DFT (PBEsol) run on triclinic CoPt2Cu4 in No. 1 finished: density of states within about 0.4 eV of the Fermi level = 0.759 states/eV per atom, spin polarisation near the Fermi level = -50.82 %, largest spin moment on one atom = 1.700 μB, energy of mixing from Pt3Cu4 and Co3Cu4 in the R3 structure = -14.86 meV/atom
vdW-DF-C09 run on monoclinic Ba4Ca4ZnCd3 in No. 8 (remark: doubtful: it includes the strain energy of another functional's geometry) finished: energy of mixing from BaCaZn and BaCaCd in the Cmcm structure = 3.603 meV/atom
SCAN run on orthorhombic indium niobate (InNbO4) in No. 30, Nb_i^{×}, supercell of 24 atoms finished: net spin moment of the cell = 1 μB, largest spin moment on one atom = 0.428 μB
HISS run on monoclinic In8TeS2Se5 in No. 6, sheet, 2-layer (remark: doubtful) finished: electron affinity = 4.12 eV
PBEsol+SOC run on tetragonal AgCd2InS4 in No. 121, Ti_In, site fraction 1/5 (remark: doubtful: the moment doesn't fit the electron count, so bands are partly filled on this k-mesh) finished: net spin moment of the cell = 0.750 μB, largest spin moment on one atom = 0.618 μB, largest orbital moment on one atom, in size = 0.026 μB
TM run on rhombohedral Pb3Sn2Se2Te3 in No. 160 (remark: doubtful: it includes the strain energy of another functional's geometry) finished: formation energy = -0.41 eV/atom
r²SCAN+rVV10 run on cubic V6SnGe in No. 200, Va_Sn^{×}, 32-atom cell, μi = μi(pure element) finished: formation energy = 4.08 eV
TASK run on Mg2IrInO6 in R3 (remark: not the ground state) finished: largest spin moment on one atom = 1.226 μB
v2-sregTM run on orthorhombic boron monoselenide (BSe) in No. 42, sheet, 1-layer finished: ionization potential = 5.80 eV
PET-MAD-S 1.6+D3(BJ) (machine-learned potential) run on CsMgTlTe2 in C2/m, (010) surface, 9.4 Å film finished: surface energy = 0.36 J/m2
hybrid DFT (HSE06) run on tetragonal LaVO4 in I41/amd, Ru substituting for V, 1 in 6 (remark: doubtful) finished: theoretical widest gap near the Fermi level = 1.913 eV [experiment: undoped LaVO4 (monoclinic monazite, P21/c): band gap 3.5 eV (powder)]
vdW-DF-cx run on (11-20)-oriented trigonal Cd3S2Te surface in No. 156, thickness t = 10.7 Å finished: electron affinity = 4.16 eV
DFT (PBEsol) run on RhSn in P63/mmc finished: volume = 18.8 Å³/atom [experiment: RhSn (P213): volume 16.90 Å³/atom (diffraction)]
DFT (r2SCAN) run on orthorhombic Au3InSb2 in No. 63 finished: formation energy = -0.11 eV/atom
DFT (PBEsol) run on tetragonal MgFe2Pd9 in No. 123, Cr_Fe, site fraction 1/8 finished: lattice constant a = 3.853 Å, lattice constant c = 11.55 Å, mean distance from the doped site to its 12 nearest neighbours = 2.713 Å, change in volume per atom = 0.127 %
DFT (LDA) run on (110)-oriented tetragonal Sc4ZrAg surface in No. 123, thickness t = 9.0 Å finished: work function = 3.33 eV
DFT (PBEsol) run on (100)-oriented orthorhombic Pt2Cu5Ge surface in No. 55, thickness t = 5.2 Å finished: surface energy = 1.73 J/m2
rev-vdW-DF2 run on tetragonal Ta2IrRu5Si4 in No. 139 finished: volume = 13.7 Å³/atom
DFT (LDA) run on monoclinic strontium yttrium tantalate (Sr2YTaO6) in No. 14, (010) surface plane, thickness t = 5.9 Å finished: ionization potential = 4.86 eV
HSEsol run on La2IrIn8 in Cmmm finished: density of states within about 0.4 eV of the Fermi level = 0.335 states/eV per atom
DFT (PBEsol) run on triclinic Nb6WC2N5 in No. 1, C_N^{×} (site 2 of 5), supercell of 28 atoms finished: density of states within about 0.4 eV of the Fermi level = 0.351 states/eV per atom
DFT (PBEsol) run on (010)-oriented monoclinic BaSI surface in No. 12, thickness t = 6.4 Å finished: electron affinity = 2.56 eV
MACE-MPA-0 (machine-learned potential) run on tetragonal EuIrAl4Si2 in No. 123, Rh_Ir, site fraction 1/4 finished: substitution energy = 0.15 eV
DFT (LDA) run on Mg2TiSiN4 in Pmn21 finished: theoretical widest gap near the Fermi level = 2.637 eV, theoretical gap between filled and empty levels = 2.637 eV
B1WC run on monoclinic Cd3ZnSe3Te in No. 6, Zn_Cd^{×} (site 1 of 3), supercell of 32 atoms finished: theoretical widest gap near the Fermi level = 1.401 eV, theoretical gap between filled and empty levels = 1.401 eV
HSEsol run on Y8PSe4S3 in R-3m, neutral S vacancy, 32-atom cell finished: density of states within about 0.4 eV of the Fermi level = 0.351 states/eV per atom
DFT (r2SCAN) run on PbSe2 in I4/mcm, Lu substituting for Pb, 1 in 8 finished: theoretical widest gap near the Fermi level = 0.269 eV, theoretical gap between filled and empty levels = 0.000 eV
DFT (PBEsol) run on cubic LiSr4Ta3O12 in No. 229 finished: electron effective mass = 0.67 m_e
hybrid DFT (HSE06) run on 2H-tungsten ditelluride in No. 194, Ti_W, 12.5% Ti substitution (remark: doubtful: a hybrid seldom loses a moment, so this one has probably kept a false state from its start) finished: theoretical widest gap near the Fermi level = 0.440 eV, theoretical gap between filled and empty levels = 0.440 eV, net spin moment of the cell = 0.000 μB, largest spin moment on one atom = 0.000 μB [experiment: WTe2 (1T', 6-layer polytype): band gap 0.06 eV (quantum spin Hall monolayer on bilayer graphene/6H-SiC, ARPES)]
LDA (VWN) run on rhombohedral Mg2Pt3Si in No. 166 finished: density of states within about 0.4 eV of the Fermi level = 0.261 states/eV per atom
DFT (r2SCAN) run on monoclinic ScNiF5 in No. 15, v_Ni^{×}, 28-atom cell, μi = μi(pure element) (remark: not the ground state; doubtful: the run may have ended in a false, metastable or unconverged electronic or spin state) finished: formation energy = 6.34 eV
hybrid DFT (HSE06) run on Co2Ga2Sn in P-3m1, neutral Ga-on-Co antisite, 30-atom cell, from the pure elements (remark: doubtful: it includes the strain energy of another functional's geometry) finished: formation energy = -0.36 eV